Crystal	Space group	Case	Method	Electron affinity [eV]	observed
orthorhombic ordered InP$_{0.8}$As$_{0.2}$(100) surface	Imm2	film 6.4 angstroms in thickness	DFT-r2SCAN	4.4	-
monoclinic ordered Sn$_{0.5}$Ge$_{0.5}$O$_{2}$(010) surface	P2$_{1}$/c	film 9.9 angstroms in thickness	DFT-PBE	6.6	-
rhombohedral SrMgSeTe(11-20) surface	R3m	film 4.3 angstroms in thickness	DFT-PBE	2.6	-
orthorhombic TlSbSn$_{2}$O$_{6}$(010) surface	Amm2	film 8.6 angstroms in thickness	optB88-vdW	3.9	-
scheelite-type PbWO$_{4}$(001) surface	I4$_{1}$/a	film 11.6 angstroms in thickness	DFT-PBE	3.9	-
Al3BP4	Cm	(010) surface, 7.4 Å film	DFT-PBE	4.0	-
tetragonal SrTiO3	I4/mcm	(100) surface, 5.6 Å film	PBE+U	1.7	SrTiO3 (perovskite, Pm-3m): electron affinity 4.1 eV (single crystal)
HfGeO4	I41/a	(001) surface, 5.2 Å film	DFT-PBEsol	4.0	-